Computed values

According to DFT (PBEsol), In3P2Sb [Cmc21] (remark: without LO-TO splitting) has a highest optical phonon frequency at Γ of 320 cm-1. When In3P2Sb (alloy, F-43m) is measured, the highest zone-centre phonon is 295 cm⁻¹ (film, room-temperature Raman scattering).
According to BEEF-vdW, a neutral S-site vacancy (site 3 of 5) in MgZn5S5Se [P3m1] (relative to the pure elements, supercell of 36 atoms) (remark: doubtful: it includes the strain energy of another functional's geometry) has a formation energy E_f of 3.57 eV.
At the DFT (PBEsol) level, Hf replacing vanadium in palmierite-type Sr3V2O8 (1/4 substitution) shows a net spin magnetisation per cell of 1 μB and a largest atomic spin magnetic moment of 0.225 μB.
According to HSE06 hybrid DFT, Br substituting for P in chalcopyrite ZnGeP2 [I-42d] (1 in 16) (remark: doubtful) has a calculated width of the largest electronic gap close to EF of 0.706 eV. As measured, undoped ZnGeP2 (chalcopyrite, I-42d) has a band gap of 2.1 eV.
According to r2SCAN meta-GGA, BaSrPt2Ga2 [P-3m1] (remark: doubtful: the k-mesh, or the interpolation on it, may be too coarse) has a cell length a of 4.377 Å and a lattice constant c of 9.118 Å.
At the r2SCAN meta-GGA level, the (001) surface of Mo4AlS8 [I-4m2] (14.5 Å film) shows a D(E) averaged from about 0.2 eV below to about 0.2 eV above EF of 0.309 states/eV per atom, a spin polarization around the Fermi energy of 1.37 % and a largest atomic spin magnetic moment of 0.221 μB.
According to MACE-MPA-0 (machine-learned potential), Fe replacing Pt in orthorhombic PtSi [Pnma] (1/16 substitution) has a ΔE_sub of 0.53 eV.
According to HSE06 hybrid DFT, In replacing Hg (9-fold site) in Ca5Hg3 [Fmmm] (1/12 substitution) (remark: doubtful: it includes the strain energy of another functional's geometry) has a ΔE_sub of 0.30 eV.
At the DFT (PBEsol) level, O replacing Br in a sheet of RhTeBr (1/12 substitution) shows a ΔE_sub of 0.98 eV.
According to r²SCAN+SOC, neutral antisite Ta on the W sublattice (14-fold site) in Ta2W3Mo2 [C2/m] (28-atom simulation cell) has a D(E) averaged from about 0.4 eV below to about 0.4 eV above EF of 0.535 states/eV per atom.
At the DFT-LDA level, Sn substituting for Sb (site 6 of 8) in In2Ga3Al3Sb8 [P1] (1 in 16) (remark: doubtful: it includes the strain energy of another functional's geometry) shows a ΔE_sub of 0.58 eV.
At the r2SCAN meta-GGA level, YScGa [Pnma] shows a cell length a of 7.655 Å, a unit cell dimension b of 4.528 Å, a lattice constant c of 8.218 Å, a mass per unit volume of 4.747 g/cm3, a mean nearest-neighbor separation of 2.861 Å and a shortest interatomic contact of 2.771 Å.